Calculated properties

Crystal; Symmetry; lab value; Functional; Volume per atom [Å^3/atom]
ZrCuSn; #186; -; HSE06 hybrid DFT; 18.7
rutile-type magnesium dihydride; -; volume 10.27 Å³/atom (diffraction); DFT (PBEsol); 10.0